[WC] cubic CaVO3 (Pm-3m) (remark: doubtful): total magnetic moment per atom = 0.00 μ_B/atom
[DFT-PBE] Sm2Hf2O7 (Fd-3m): total magnetic moment per atom = 0.91 μ_B/atom
[GW (G0W0@PBEsol)] TiLaAgO₄ (I4mm): calculated band gap = 3.15 eV
[GFN1-xTB (tight binding)] β-Si₃N₄ (P6₃/m), ε_biax = -1.6% in the (0001) plane: volume per atom = 11.1 Å3/atom; vs experiment: unstrained Si3N4 (P63/m): volume 10.39 Å³/atom (200 K, diffraction)
[PET-OMat-S+D3(BJ) (machine-learned potential)] PtSn₂S₆ (P3̄m1): formation enthalpy = -0.52 eV per atom
[revTPSS] simple cubic Sn: calculated band gap = 0.00 eV; vs experiment: Sn (α, Fd-3m): band gap 0.0 eV (300 K)
[RPBE] AlBAsSb (R3m), under 1 GPa: volume per atom = 20.1 Å3/atom
[PET-OMat-S (machine-learned potential)] Cu₆SbAsSe₈ (Amm2), ε_biax = +1.5% in the (001) plane: energy difference ΔE with respect to the unstrained lattice = 1.846 meV per atom, mean in-plane stress σ_∥ (positive = tensile) = 0.889 GPa
[MACE-MPA-0 (machine-learned potential)] MoV₂NbS₆ (R3), ε_biax = +1.5% in the (0001) plane: energy difference ΔE with respect to the unstrained lattice = 1.927 meV per atom, mean in-plane stress σ_∥ (positive = tensile) = 1.162 GPa
[GFN1-xTB (tight binding)] SnSi₄C₅ (I4̄), under 3 GPa: volume per atom = 11.4 Å3/atom
[DFT-PBEsol] VC (Fm-3m), on the lattice of NbC: total magnetic moment per atom = 0.00 μ_B/atom
[r2SCAN+rVV10] 1T-FeCl2 (P-3m1): total magnetic moment per atom = 1.33 μ_B/atom; vs experiment: FeCl2 (R-3m): saturation moment per atom 1.467 μB (single crystal, in a saturating field, 4.2 K, saturation magnetisation above the metamagnetic transition)
[DFT-PBE] GaSbSTe₂, sheet (remark: doubtful): IP = 6.11 eV
[Stillinger-Weber (force field)] Mo2SSe3, sheet, +1.5% biaxial strain in its plane (remark: without LO-TO splitting): highest phonon wavenumber at q = 0 (without LO–TO splitting) = 468 cm-1
[DFT-PBEsol] AlGaSc₂O₆ (Cm), uniaxial strain ε = -1% along [100]: lattice parameter a = 11.58 Å, unit-cell parameter b = 3.115 Å, lattice parameter c = 5.837 Å, ρ_calc = 4.473 g/cm^3, mean nearest-neighbour distance = 1.909 Å, d_min(O–first shell) = 1.785 Å
[rigid-ion Morse (force field)] perovskite ScGdO₃, uniaxial strain ε = +0.8% along [010]: volume per atom = 12.8 Å3/atom; vs experiment: unstrained ScGdO3 (Pnma): volume 12.47 Å³/atom (diffraction)
[DFT-PBE] ZrHfGe₂O₈ (C222): formation enthalpy = -2.47 eV per atom
[DFT-PBE] VTe2, sheet: mean nearest-neighbour distance = 2.705 Å, z_max − z_min of the atomic positions = 3.468 Å
[PBE+D3(BJ)] WPI (P6̄m2), lattice parameters set to WPBr values: electronic DOS in a window of about ±0.2 eV centered on the Fermi energy = 0.559 states/eV per atom
[r2SCAN+D3(BJ)] Sn₄S₅Se₃ (Pm), ordered Pm structure with 50% unlike-atom pairs (remark: doubtful): effective mass of electrons = 0.36 mₑ
[MACE-MPA-0+D3(BJ) (machine-learned potential)] Sr2ZrTiO6 (Amm2): formation enthalpy = -3.39 eV per atom
[GW (G0W0@PBEsol)] wurtzite InP, uniaxial strain ε = -1.6% along [11̄00]: calculated direct band gap = 1.162 eV; vs experiment: InP (P63mc): band gap 1.42 eV (nanostructure, 300 K, photoluminescence)
[AM05] rock-salt MgSe (Fm-3m): effective mass of electrons = 0.29 mₑ
[DFT-PBE] ZrHfSnSrO₆ (R3m), ε_biax = -1% in the (0001) plane: calculated direct band gap = 3.496 eV